Simulation summary

MgIr3 (space group Imm2), -2.25% biaxial strain in the (001) plane by DFT (PBEsol) (remark: without LO-TO splitting) → highest phonon wavenumber at q = 0 (without LO–TO splitting) 377 cm-1
PtSnHf$_{2}$Se$_{8}$ (space group P2/m, No. 10), under uniaxial strain of -1.2% in the [100] direction by r²SCAN+D3(BJ) (remark: without LO-TO splitting) → highest phonon wavenumber at q = 0 (without LO–TO splitting) 249 cm-1
L12 Pd3Sn (space group Pm-3m), +1.5% biaxial strain in the (111) plane, other dimensions held by PET-OMAD-S (machine-learned potential) → energy relative to the unstrained structure 7.922 meV/atom, average in-plane stress (tensile positive) 5.107 GPa
GaCs$_{3}$F$_{6}$ (space group P$\bar{1}$, No. 2) by r2SCAN meta-GGA → electron effective mass 0.44 m0
Ir2AgAuSn8 (space group I4/mmm) by r²SCAN-L → DOS within ~0.4 eV of E$_{F}$ 0.439 states/eV per atom
alpha-Si$_{3}$N$_{4}$ (space group P31c, No. 159), ε$_{biax}$ = +4.5% in the (11$\bar{2}$0) plane by DFT (PBEsol) → average volume per atom 11 Å^3/atom; vs experiment: unstrained Si3N4 (P31c): volume 10.49 Å³/atom (diffraction)
ordered InAs$_{0.8}$P$_{0.2}$ (space group Imm2, No. 44) by DFT (PBEsol) → E$_{form}$ -0.2 eV per atom
ZnMnO$_{2}$ (space group P$\bar{4}$m2, No. 115) by DFT (PBEsol) → average volume per atom 12 Å^3/atom